Calculated properties

formula & symmetry & system & theory & remark & result & observed \\
\hline
Sn$_2$PbSi & #25 & under biaxial strain of +0.75% in the (001) plane & PBEsol+D3(BJ) & doubtful & density of states within about 0.2 eV of the Fermi level 0.137 states/eV per atom & - \\
PtAu & #166 & - & PW91 & - & density of states within about 0.2 eV of the Fermi level 0.565 states/eV per atom; mean Fermi velocity 6.563 10⁵ m/s & - \\
B2 TiAu & #221 & - & r2SCAN & - & density of states within about 0.2 eV of the Fermi level 0.765 states/eV per atom; mean Fermi velocity 3.610 10⁵ m/s; spin polarisation near the Fermi level 17.51 %; largest spin moment on one atom 0.864 μB & TiAu (orthorhombic Pmma): ordered moment 0.15 μB (for Ti, neutron diffraction) \\
TaWS2Se2 & P-6m2 & - & r2SCAN+D3(BJ) & - & density of states within about 0.2 eV of the Fermi level 0.415 states/eV per atom & - \\
D023 HfAl$_3$ & - & under biaxial strain of +3% in the (110) plane & LDA (VWN) & - & density of states within about 0.2 eV of the Fermi level 0.280 states/eV per atom & - \\
IrPdSi$_2$ & #31 & under biaxial strain of +1.5% in the (001) plane & PBEsol & - & density of states within about 0.2 eV of the Fermi level 0.179 states/eV per atom; energy relative to the unstrained cell 6.428 meV/atom; mean in-plane stress, positive in tension 4.846 GPa & - \\
PdCo$_2$Si$_6$ & #164 & under biaxial strain of -4.5% in the (10$\bar{1}$0) plane & r2SCAN & - & density of states within about 0.2 eV of the Fermi level 0.218 states/eV per atom & - \\
W & Im-3m & -1% biaxial strain in the (001) plane & PBE & - & density of states within about 0.2 eV of the Fermi level 0.446 states/eV per atom; mean Fermi velocity 8.120 10⁵ m/s; mean in-plane stress, positive in tension -5.652 GPa & - \\
HfMoCN & #156 & [11$\bar{2}$0]–[0001] shear strain: +4.5% & optB88-vdW & - & density of states within about 0.2 eV of the Fermi level 0.373 states/eV per atom; mean Fermi velocity 3.808 10⁵ m/s & - \\
La$_2$Au$_4$AgPb & #166 & - & r2SCAN & - & density of states within about 0.2 eV of the Fermi level 0.372 states/eV per atom & - \\
A15 Cr$_3$Ge & - & - & LAK & - & density of states within about 0.2 eV of the Fermi level 0.694 states/eV per atom & - \\
Cs$_2$AuBiI$_6$ & #123 & - & r2SCAN & doubtful & density of states within about 0.2 eV of the Fermi level 0.178 states/eV per atom & - \\
AsSb & #36 & - & LDA & doubtful & density of states within about 0.2 eV of the Fermi level 0.107 states/eV per atom & - \\
Li$_2$MnFeO$_4$ & #119 & uniaxial [110] strain of +2% & PBE & - & density of states within about 0.2 eV of the Fermi level 0.410 states/eV per atom; spin polarisation near the Fermi level -39.30 %; largest spin moment on one atom 3.803 μB; energy relative to the unstrained cell 1.982 meV/atom; uniaxial stress, positive in tension 4.023 GPa & - \\
AuCu$_3$Sn$_4$ & #164 & [11$\bar{2}$0]–[1$\bar{1}$00] shear strain: +3.6% & r2SCAN & - & density of states within about 0.2 eV of the Fermi level 0.336 states/eV per atom & - \\
NiGe & #221 & - & r2SCAN & - & density of states within about 0.2 eV of the Fermi level 0.449 states/eV per atom; mean Fermi velocity 7.068 10⁵ m/s & - \\